SbGaAs2 (space group P-4m2, tetragonal) was studied in PBE+D3(BJ), where its average volume per atom equals 27.6 Å³/atom. Within r2SCAN, Ta2W3VC6 (space group Cm) is found to have a DOS within ~0.4 eV of EF of 0.500 states/eV per atom. Within PBE0@PBE, low quartz (SiO2) is found to have a calculated E_gap of 8.44 eV. When it is measured, the band gap is 8.9 eV (α-quartz). Within r2SCAN, a sheet of MoSTe (remark: doubtful) is found to have an electron affinity of 3.44 eV. NbFe6Ge6 (space group P6/mmm, hexagonal) was studied in MACE-MPA-0 (machine-learned potential), where its average volume per atom equals 13.7 Å³/atom. Experimentally, it has a volume of 13.40 Å³/atom (diffraction). Within LAK, moschelite (HgI) (+0.75% uniaxial strain along [100]) (remark: doubtful) is found to have a hole effective mass mh* harmonically averaged over directions of 0.606 m₀. rocksalt AgCl (+2% biaxial strain in the (001) plane) was studied in GW (G₀W₀@LDA), where its calculated E_gap equals 2.27 eV. In experiments on unstrained AgCl (Fm-3m), the band gap is 3.0 eV. ceria (CeO2) (+1% biaxial strain in the (111) plane) was studied in PBEsol (remark: without LO-TO splitting), where its maximum zone-center phonon frequency (no LO-TO splitting) equals 430 cm^-1. As measured, unstrained CeO2 (cubic fluorite, Fm-3m) has a highest zone-centre phonon of 464 cm⁻¹ (ceramic, 300 K, Raman scattering). Within r2SCANh, Ce2BaSnO6 (space group R3) is found to have a calculated E_gap of 2.46 eV. Within r2SCAN, MnRh3B2C2 (space group P-6m2) (+1.2% uniaxial strain along [0001]) is found to have a DOS within ~0.2 eV of EF of 0.269 states/eV per atom. SbFeO3 (space group R3m, rhombohedral) was studied in r2SCAN, where its magnetization M equals 0.00 μB/atom. Within WC, HfWO5 (space group Pc) (+4.5% shear strain between [010] and [100]) is found to have a calculated min. direct gap of 0.986 eV. PtNiGa2 (space group P4/mmm, tetragonal) was studied in PET-OMat-S (machine-learned potential) (remark: without LO-TO splitting), where its maximum zone-center phonon frequency (no LO-TO splitting) equals 212 cm^-1. ZnSiO3 ilmenite was studied in PBEsol, where its lowest Γ-point phonon frequency excluding acoustic modes (imaginary reported as negative) equals 140.9 cm^-1, its average electronic part of the relative permittivity equals 3.853, its static refractive index n(0) averaged over directions equals 1.963 and its extraordinary minus ordinary refractive index equals 0.030. Measurements on ZnSiO3 (amorphous) find a refractive index of 1.65 (at 589 nm). Within HSE06, a two-dimensional crystal of WMoS2Se2 (-0.8% biaxial strain in its plane) is found to have a calculated E_gap of 2.34 eV. Within CHGNet 0.3.0 (machine-learned potential), L10 PdFe (remark: doubtful: it relaxed to a cell whose proportions differ from the given one's by over 8%) is found to have a lowest Γ-point phonon frequency excluding acoustic modes (imaginary reported as negative) of 78.00 cm^-1. MnCoP (space group Pnma, orthorhombic) (-1% biaxial strain in the (100) plane) was studied in PBEsol, where its longest P–X distance (X = first-shell neighbor) equals 2.473 Å and its strain component in the direction normal to (100) equals 0.981 %. Within HSE06@PBE, alpha-Na2CO3 (+1.5% biaxial strain in the (0001) plane) is found to have a calculated min. direct gap of 4.955 eV. Within LDA, Fe2CoNi (space group P4/mmm, tetragonal) (+1% uniaxial strain along [001]) is found to have a DOS within ~0.2 eV of EF of 1.181 states/eV per atom, a mean magnitude of the group velocity on the Fermi surface of 2.315 10⁵ m/s, a spin polarisation near the Fermi level of -74.62 %, a maximum site-projected spin moment of 2.589 Bohr magnetons, a strain energy Es of 0.423 meV atom⁻¹ and a uniaxial stress (tension positive) of 1.067 GPa. Within RPBE, ordered Ta0.75Nb0.25Co2 (space group R3m, rhombohedral) (no spin) (remark: doubtful: it includes the strain energy of another functional's geometry) is found to have a ΔE vs. the FM-initialized calculation of 5.97 meV per Co atom. 27R-SiC (space group R3m) (-1.6% uniaxial strain along [11-20]) was studied in PBEsol, where its lattice constant a equals 3.074 Å, its lattice constant c equals 68.07 Å, its calculated density equals 3.260 g/cc, its mean distance to the closest neighbouring atom equals 1.872 Å, its shortest C–neighbor distance in the first coordination shell equals 1.871 Å and its longest C–X distance (X = first-shell neighbor) equals 1.892 Å. In the lab, unstrained SiC (27R, R3m) shows a = 3.08, c = 68 Å and a density of 3.21 g/cm³. Within PBEsol, ordered Hf0.5Zr0.5C (space group R-3m, rhombohedral) (-1% biaxial strain in the (0001) plane) is found to have a lattice constant a of 3.247 Å, a lattice constant c of 32.32 Å, a calculated density of 9.917 g/cc, a mean distance to the closest neighbouring atom of 2.304 Å, a shortest Zr–neighbor distance in the first coordination shell of 2.317 Å and a longest Zr–X distance (X = first-shell neighbor) of 2.320 Å. Within PBEsol, MgNb2O6 (space group P-421m, tetragonal) is found to have a calculated E_gap of 2.56 eV. In experiments on MgNb2O6 (Pbcn), the optical gap is 4.2 eV (single crystal, 15 K, optical absorption edge). Within r2SCAN, HfNb2N3 (space group P2/m, monoclinic) is found to have a lattice constant a of 5.482 Å, a cell parameter along the b axis of 3.138 Å, a lattice constant c of 7.677 Å, a calculated density of 10.22 g/cc, a mean distance to the closest neighbouring atom of 2.199 Å and a conventional unit cell angle β of 90.12 degrees. Within PBE, Fe3ZnC (space group Pm-3m) is found to have an average volume per atom of 10.8 Å³/atom. InAlO3 (space group P63/mmc, hexagonal) was studied in PBEsol, where its lowest Γ-point phonon frequency excluding acoustic modes (imaginary reported as negative) equals 92.09 cm^-1. Hf2N2O (space group Cmcm, orthorhombic) (on the lattice of Ti2N2O) was studied in r2SCAN (remark: doubtful), where its hole effective mass mh* harmonically averaged over directions equals 0.472 m₀. Within PBE, a sheet of TaSeS (remark: doubtful) is found to have an electron work function of 5.48 eV. InBN2 (space group P3m1, trigonal) was studied in PBE (remark: without LO-TO splitting), where its maximum zone-center phonon frequency (no LO-TO splitting) equals 1121 cm^-1. MnFeCo6 (space group Fm-3m, cubic) was studied in PET-OMat-S (machine-learned potential), where its B0 equals 106 GPa. SnS2 (space group I-42d, tetragonal) (-4.5% biaxial strain in the (100) plane, other dimensions held) was studied in LDA, where its mean distance to the closest neighbouring atom equals 2.380 Å, its shortest S–neighbor distance in the first coordination shell equals 2.380 Å and its longest S–X distance (X = first-shell neighbor) equals 2.380 Å. Within SevenNet-0 (machine-learned potential), Ni2GeSi (space group Pmc21) is found to have an average volume per atom of 12.9 Å³/atom.